DFT results

According to DFT-r2SCAN, W2B (space group I4/mcm) (-2.25% uniaxial strain along [001]) has an a of 5.601 angstrom, a cell length c of 4.653 angstrom, a density of 17.22 g/cm3, a mean nearest-neighbor separation of 2.365 angstrom, a minimum first-shell distance around B of 2.327 angstrom and a first-shell B bond distance (max.) of 2.384 angstrom. In experiments on unstrained W2B (I4/mcm), a = 5.564, c = 4.74 Å (tabulated value quoted from Samsonov et al.). In experiments on unstrained W2B (tetragonal, I4/mcm), the density is 17.09 g/cm³ (theoretical (X-ray) density).

According to MACE-MPA-0 (machine-learned potential), P1 Se1 U1 (space group #129) (+1.6% [001] uniaxial strain) has a cell volume per atom of 20.3 Å³ per atom. In experiments on unstrained P1 Se1 U1 (P4/nmm), the volume is 21.30 Å³/atom (diffraction).

At the DFT-PBEsol level, Co1 Ge2 Ir1 (space group #4) (+1.6% [001] uniaxial strain) shows a cell volume per atom of 13.5 Å³ per atom.

According to AM05, Föppl-structure LiO has a directionally averaged hole effective mass (harmonic mean) of 3.073 m0.

According to PET-MAD-S 1.6+D3(BJ) (machine-learned potential), Al2TeSe (space group P63mc) (remark: without LO-TO splitting) has a highest-frequency Γ mode without LO–TO splitting of 440 cm⁻¹.

According to HSE03, Ag1 I1 Mg2 O6 (space group #146) has a calculated minimum direct energy gap of 2.122 eV and a median energy of optical excitations of 11.07 eV.

At the vdW-DF2 level, Li2 S1 Se2 Si1 (space group #36) shows a cell volume per atom of 23.0 Å³ per atom.

At the DFT-r2SCAN level, C5 Nb2 Si3 (space group #119) (ε_biax = -1.2% in the (001) plane) shows a DOS near E_F (about ±0.2 eV) of 0.241 states/eV per atom, an elastic strain energy of 4.040 meV per atom and an average of the two in-plane principal stresses (tension taken as positive) of -4.422 GPa.

At the HSE06+D3 level, 4H-SnS₂ (+2% [112̄0] uniaxial strain) shows an avg. transverse strain ε_T of -0.535 %.

According to DFT-PBEsol, La2 O7 Zr2 (space group #12) (+3% biaxial strain parallel to (001), zero out-of-plane strain) has an electron effective mass m* of 0.55 m0.

At the DFT-PBEsol level, Cu1 Ge1 Sc1 (space group #194) (remark: doubtful) shows an E_f of -0.65 eV/atom.

According to HSE06+D3(BJ), C₂HCl₅ (space group #62) (+1.6% [001] uniaxial strain) has a calculated minimum direct energy gap of 6.082 eV.

According to DFT-PBEsol, FeMg5Cd (space group Ama2) (remark: not the ground state) has a DOS near E_F (about ±0.4 eV) of 0.714 states/eV per atom, an electron spin polarization in an energy window around E_F of -46.06 % and a largest local spin magnetic moment μ_spin of 2.062 μ_B.

According to optB88-vdW, HgFeRh4Al2 (space group P4/mmm) has a DOS near E_F (about ±0.2 eV) of 0.315 states/eV per atom, an electron spin polarization in an energy window around E_F of -35.95 % and a largest local spin magnetic moment μ_spin of 3.139 μ_B.

At the DFT-PBEsol level, Cr1 N4 Ti1 V2 (space group #160) shows a DOS near E_F (about ±0.2 eV) of 0.650 states/eV per atom, an electron spin polarization in an energy window around E_F of 0.47 % and a largest local spin magnetic moment μ_spin of 1.883 μ_B.

According to PBEsol+DMFT, Co2 Fe2 Ni3 Pt1 (space group #107) has a calculated energy band gap of 0.00 eV.

According to SevenNet-0 (machine-learned potential), L21 TiCu₂Al has an elastic modulus C11 of 126.7 GPa, an elastic modulus C12 of 141.5 GPa and an elastic modulus C44 of 44.42 GPa.

According to DFT-PBEsol, Co2 Fe1 Pt3 (space group #8) has a DOS near E_F (about ±0.2 eV) of 1.020 states/eV per atom, an electron spin polarization in an energy window around E_F of -54.79 % and a largest local spin magnetic moment μ_spin of 2.809 μ_B.

According to SevenNet-l3i5 (machine-learned potential), Hf3 N1 P1 (space group #63) has a cell volume per atom of 15.4 Å³ per atom.

At the DFT-PBEsol level, Ba1 Ga1 O3 (space group #221) shows a cell volume per atom of 12.7 Å³ per atom.

According to DFT-HSE06, CaO2 (space group Fm-3m) (remark: doubtful: a missing or small moment may come from starting with too little spin, or none) has a calculated energy band gap of 0.00 eV.

According to DFT-r2SCAN, Au5Sn (space group R32) has an a of 5.133 angstrom, a cell length c of 14.53 angstrom, a density of 16.58 g/cm3, a mean nearest-neighbor separation of 2.932 angstrom, a minimum first-shell distance around Sn of 2.964 angstrom and a first-shell Sn bond distance (max.) of 2.973 angstrom. Experiment gives it a = 5.092, c = 14.333 Å (diffraction) and a density of 16300 kg/m³ (ζ').

According to SevenNet-l3i5 (machine-learned potential), Cs1 Li3 O12 Ta4 (space group #204) has a wavenumber of the lowest-lying optical phonon at the Brillouin zone centre (negative if imaginary) of -52.56 cm⁻¹.

According to DFT-r2SCAN, Ta1 Ti5 (space group #38) has a calculated energy band gap of 0.00 eV.